First-principles data

DFT (PBEsol) predicts that NbMoRuNi (F-43m) has a cell parameter a of 6.095 Å, a D_calc of 10.22 g/cm³ and an avg. NN distance r_NN of 2.639 Å. DFT (r2SCAN) predicts that ordered Sc2Cd0.5Zn0.5Cu (R-3m) has a cell parameter a of 4.718 Å, a c of 23.14 Å, a D_calc of 5.412 g/cm³, an avg. NN distance r_NN of 2.829 Å, a distance from cadmium to the closest atom in its first coordination shell of 2.925 Å and a d_max from Cd to its first coordination shell of 3.320 Å. DFT (PBEsol) predicts that BaCo2Si (P63/mmc) has a cell parameter a of 4.026 Å, a c of 11.03 Å, a D_calc of 6.074 g/cm³, an avg. NN distance r_NN of 2.495 Å, a distance from cobalt to the closest atom in its first coordination shell of 2.335 Å and a d_max from Co to its first coordination shell of 2.365 Å. DFT (r2SCAN) gives Ni3In2 (P-3m1) a cell parameter a of 4.102 Å, a c of 5.316 Å, a D_calc of 8.698 g/cm³ and an avg. NN distance r_NN of 2.501 Å. DFT (r2SCAN) gives Hg2SnS2Te (I4/mmm) a cell parameter a of 4.285 Å, a c of 16.42 Å, a D_calc of 7.842 g/cm³, an avg. NN distance r_NN of 2.648 Å, a distance from tin to the closest atom in its first coordination shell of 2.747 Å and a d_max from Sn to its first coordination shell of 3.030 Å. As measured, CaZrO3 (Pnma) has a = 5.759, b = 8.007, c = 5.583 Å (diffraction, on the paper's own axes). As measured, unstrained CaZrO3 (perovskite type, Pnma) has a density of 4.621 g/cm³ (X-ray cell volume). DFT (r2SCAN) gives orthorhombic CaZrO3 (Pnma) (+0.8% uniaxial strain along [010]) a cell parameter a of 5.771 Å, a b of 8.086 Å, a c of 5.578 Å, a D_calc of 4.576 g/cm³, an avg. NN distance r_NN of 2.149 Å and a distance from oxygen to the closest atom in its first coordination shell of 2.095 Å. DFT (r2SCAN) predicts that ordered Hf0.5Zr0.5CoZn (Amm2) has a cell parameter a of 5.058 Å, a b of 3.997 Å, a c of 8.882 Å, a D_calc of 9.586 g/cm³, an avg. NN distance r_NN of 2.559 Å and a distance from zirconium to the closest atom in its first coordination shell of 2.642 Å. Measurements on S (Pnnm) find a = 4.725, b = 9.104, c = 14.532 Å (diffraction, on the paper's own axes). Measurements on unstrained S (cyclododecasulfur (S12), orthorhombic, Pnnm) find a density of 2.04 g/cm³ (single crystal). r²SCAN+D3(BJ) gives S (Pnnm) (+2.4% biaxial strain in the (010) plane) a cell parameter a of 4.740 Å, a b of 9.042 Å, a c of 14.88 Å, a D_calc of 2.004 g/cm³, an avg. NN distance r_NN of 2.050 Å and a distance from sulfur to the closest atom in its first coordination shell of 2.049 Å.